| crystal | symmetry | case | theory | volume [Å³ per atom] | experiment |
|---|---|---|---|---|---|
| orthorhombic Hf3WO8 | Immm | - | r2SCAN+D3(BJ)-ATM | 12.2 | - |
| hexagonal CaZnSn | P6_3mc | under 1 GPa pressure | hybrid DFT (HSE06) | 23.5 | CaZnSn (P63mc) at ambient pressure: volume = 23.86 Å³/atom (diffraction) |
| AlB2-type NbB2 | - | - | DFT (r2SCAN) | 9.2 | - |
| monoclinic N2SeS2O2 | C2/c | under 1 GPa pressure | PET-OMat-S+D3(BJ) (machine-learned potential) | 15.8 | - |